Calculated properties

Formula, Symmetry, Case, Method, Result, observed
rhombohedral NiCo3O8, R-3m, -, r²SCAN+U+rVV10, average volume per atom 9.9 Å³/atom, -
KZnPdCl6, C2, -, r²SCAN+rVV10, calculated E_gap 0.82 eV, -
tetragonal TaPd15Sn4, P4/mmm, -, r2SCAN, tantalum 5d density of states at the Fermi energy per eV per tantalum atom 0.19; palladium 4d density of states at the Fermi energy per eV per palladium atom 0.096; tin 5s density of states at the Fermi energy per eV per tin atom 0.004; tin 5p density of states at the Fermi energy per eV per tin atom 0.22, -
hexagonal V4GaC2S, P-6m2, -, r2SCAN, average Bader volume per V atom 8.8 Å³; average Bader volume per Ga atom 18.7 Å³; average Bader volume per C atom 10.9 Å³; average Bader volume per S atom 16.1 Å³, -
tetragonal Ca6AgIn2, P4_2/mnm, -, r2SCAN, shortest Ca–Ag bond length 3.11 Å; shortest Ca–In bond length 3.30 Å, -
orthorhombic EuLu2Se4, Pnma, 151Eu Mössbauer spectrum, r²SCAN+rVV10, Eu Mössbauer isomer shift with respect to EuF3 -12.8 mm/s; signed quadrupole coupling constant (QCC) of Eu 1.83 mm/s; principal EFG component Vzz at the Eu site 1.46 ×10²¹ V/m²; electric field gradient asymmetry η at the europium nucleus 0.75, -
KGaI4, P21/c, -, r²SCAN+rVV10, average net Bader charge per K atom 0.85 e; average net Bader charge per Ga atom 1.04 e; average net Bader charge per I atom -0.47 e, -
Ti2CrIr, P4/mmm, -, r2SCAN, ρ × λ (worst axis) 14.3 ×10⁻¹⁶ Ω m²; charge-current spin polarization Pj -41 %, -
monoclinic PbYAgS3, C2/m, -, HSE06, "calculated min. direct gap 2.00 eV; calculated band-gap energy (incl. SOC) 1.77 eV; calculated direct gap Eg,dir with spin-orbit coupling included 1.78 eV", -
monoclinic CsTmBeSe3, P2_1/m, -, r²SCAN+rVV10, E(VB) − E(VB−1) 0.13 eV, -
Hf2Ti, Pnma, -, r2SCAN, principal EFG component Vzz at the Ti site 2.39 ×10²¹ V/m²; electric field gradient asymmetry η at the titanium nucleus 0.30; magnitude of e²qQ/h at the Ti site 14.3 MHz; Ti NQR frequency ν_NQR (highest line) 3.03 MHz, -
monoclinic ordered AgGaTe0.5Se1.5, C2, -, r²SCAN+rVV10, C46 -4.6 GPa, -
tetragonal CsMnIn2Br5, I4/mcm, -, r²SCAN+U+rVV10, shortest Mn–Br bond length 2.51 Å; shortest In–Br bond length 3.24 Å; shortest Cs–Br bond length 3.66 Å, -
trigonal RbIrCdH6, P312, -, r²SCAN shifted to the HSE06 gap, threshold energy for direct absorption of 1 per micrometer 4.29 eV; calculated E_onset − Eg 0.43 eV; threshold energy for direct absorption of 10 per micrometer 4.90 eV; α_dir(589 nm) 0.00 per μm; photovoltaic efficiency limit of a 0.5 μm film from direct optical transitions 0.0 %, -
rhombohedral Sc4Pt2Cu, R-3m, -, r2SCAN, wavelength of the reflectance dip 410 nm; reflectance at the dip 29 %, -
monoclinic Ni5Zn, C2/m, -, r2SCAN, principal EFG component Vzz at the Zn site 2.26 ×10²¹ V/m²; electric field gradient asymmetry η at the zinc nucleus 0.39; magnitude of e²qQ/h at the Zn site 6.67 MHz; Zn NQR frequency ν_NQR (highest line) 1.95 MHz, -
rhombohedral Cu3O2, R-3m, -, r2SCAN, shortest Cu–O bond length 1.81 Å, -
cubic Cu(NH3)Cl, I2_13, -, HSE06, calculated min. direct gap 4.50 eV; calculated band-gap energy (incl. SOC) 3.65 eV, -
(NH4)2(N2H6)(SO4)2, P-1, -, r²SCAN+rVV10, average net Bader charge per N atom -1.01 e; average net Bader charge per H atom 0.52 e; average net Bader charge per S atom 4.05 e; average net Bader charge per O atom -1.42 e, -
Ca5Ag4Zn, P4/mmm, -, r2SCAN, reflectivity at 450 nm 49 %; reflectivity at 550 nm 62 %; reflectivity at 633 nm 68 %; reflectivity at 650 nm 68 %, -
tetragonal Ta3S2, I4/mmm, -, r²SCAN+rVV10, incompressibility 82 GPa, -
Rb2ZnBiH, P21/m, -, r²SCAN+rVV10 shifted to the HSE06 gap, refractive index in the long-wavelength limit 2.59; high-frequency dielectric constant 6.71; real refractive index (589 nm) 3.33; long-wavelength birefringence 0.795; optical birefringence at 589 nm 1.346; threshold energy for direct absorption of 1 per micrometer 1.72 eV, -
trigonal K3YU2O9, P-3m1, -, r2SCAN, K 3p orbital occupancy per atom 6.0; band center ε_3p − E_VBM of occupied K states -11.79 eV; Y 4d orbital occupancy per atom 1.2; band center ε_4d − E_VBM of occupied Y states -2.27 eV; U 6d orbital occupancy per atom 1.8; band center ε_6d − E_VBM of occupied U states -2.95 eV, -
NbV2Au2, I4/mmm, -, r2SCAN, average Bader volume per Nb atom 17.3 Å³; average Bader volume per V atom 12.1 Å³; average Bader volume per Au atom 20.0 Å³, -
monoclinic SrLa2Ni, C2/m, -, r2SCAN, La 5d orbital occupancy per atom 2.3; occupied La 5d band center relative to the Fermi level -1.49 eV; La 4f orbital occupancy per atom 0.1; occupied La 4f band center relative to the Fermi level -1.67 eV; Ni 3d orbital occupancy per atom 8.8; occupied Ni 3d band center relative to the Fermi level -2.40 eV, -
Cu2O(SeO3), P213, -, r2SCAN, total magnetic moment per atom 0.14 Bohr magnetons per atom, "saturation moment per atom 0.1429 μB (single crystal, 2 K, SQUID magnetometry)"
Ba5InSe6, C2/m, -, HSE06, calculated E_gap 0.59 eV, -
Fr4NaCd3F12, Im-3m, -, HSE06, calculated band gap in one spin channel 6.47 eV, -
monoclinic C6H8Cl4N4Pd, P2_1/c, -, r²SCAN+rVV10, Pd 4d orbital occupancy per atom 8.8; band center ε_4d − E_VBM of occupied Pd states -1.36 eV; C 2p orbital occupancy per atom 2.7; band center ε_2p − E_VBM of occupied C states -5.64 eV; N 2p orbital occupancy per atom 3.1; band center ε_2p − E_VBM of occupied N states -7.00 eV, -
tetragonal LaAgAuGe2, I-4m2, -, r2SCAN, Au 5d orbital occupancy per atom 9.6; occupied Au 5d band center relative to the Fermi level -5.14 eV; Ge 4s orbital occupancy per atom 1.4; occupied Ge 4s band center relative to the Fermi level -9.01 eV; Ge 4p orbital occupancy per atom 3.0; occupied Ge 4p band center relative to the Fermi level -3.34 eV, -
tetragonal Ca2Pt3GaAl4, P-4m2, -, r2SCAN, average volume per atom 18.8 Å³/atom, -
monoclinic Cs2GeO2S, C2/m, -, r²SCAN+rVV10, principal EFG component Vzz at the Ge site 11.7 ×10²¹ V/m²; electric field gradient asymmetry η at the germanium nucleus 0.82; magnitude of e²qQ/h at the Ge site 55.5 MHz; Ge NQR frequency ν_NQR (highest line) 8.73 MHz; principal EFG component Vzz at the S site 15.5 ×10²¹ V/m²; electric field gradient asymmetry η at the sulfur nucleus 0.20, -